Calculated properties

NiAs-type MnSe / DFT (LDA) / highest spin magnetic moment among all atomic sites: 3.927 μ_B
orthorhombic NiCrB3 (space group Cmcm, No. 63) / DFT-PBE / highest spin magnetic moment among all atomic sites: 1.180 μ_B
CdMnSeTe (space group R3m) / revTPSS (remark: not the ground state) / highest spin magnetic moment among all atomic sites: 4.315 μ_B
rhombohedral PrCd3 (space group R-3m, No. 166), -1% biaxial strain in the (0001) plane / DFT-PBE / highest spin magnetic moment among all atomic sites: 2.161 μ_B
monoclinic WMnYO6 (space group C2/c, No. 15) / DFT (r2SCAN) / highest spin magnetic moment among all atomic sites: 3.720 μ_B
monoclinic Gd2O3 (space group C2/m, No. 12) / DFT (r2SCAN) / highest spin magnetic moment among all atomic sites: 6.754 μ_B
MnP-type FeAs (space group Pnma, No. 62) / LAK / highest spin magnetic moment among all atomic sites: 2.130 μ_B; vs observed: ordered moment = 0.5 μB (orthorhombic MnP-type, powder, for Fe, 12 K, neutron diffraction)
orthorhombic MnCs2S2 (space group Ibam, No. 72) / DFT-PBE (remark: not the ground state) / highest spin magnetic moment among all atomic sites: 4.075 μ_B
orthorhombic Ni2KF7 (space group Cmmm, No. 65) / PBE+U / highest spin magnetic moment among all atomic sites: 2.250 μ_B
Mg2NiNb2O8 (space group C2/c) / DFT (r2SCAN) / highest spin magnetic moment among all atomic sites: 1.690 μ_B
orthorhombic Ni2PtSc2Si2 (space group Pbam, No. 55) / DFT-PBE / highest spin magnetic moment among all atomic sites: 0.000 μ_B
rhombohedral Mn3CaO7 (space group R-3, No. 148) / PBE+U / highest spin magnetic moment among all atomic sites: 3.160 μ_B
tetragonal Sn8Zn3Eu (space group I41/amd, No. 141) / PBE+U / highest spin magnetic moment among all atomic sites: 6.770 μ_B
spinel Cr2CdS4 (space group Fd-3m, No. 227), +1% biaxial strain in the (001) plane / PBE+U / highest spin magnetic moment among all atomic sites: 3.002 μ_B; vs observed: unstrained Cr2CdS4 (normal cubic spinel, Fd-3m): ordered moment = 3 μB (single crystal, for Cr, 2 K, SQUID magnetometry)
orthorhombic Sn7Co2La3 (space group Cmmm, No. 65) / DFT-PBE / highest spin magnetic moment among all atomic sites: 0.000 μ_B
Mn4Se3Te (space group Pmm2), -3.6% uniaxial strain along [100], other dimensions held / DFT (r2SCAN) / highest spin magnetic moment among all atomic sites: 4.248 μ_B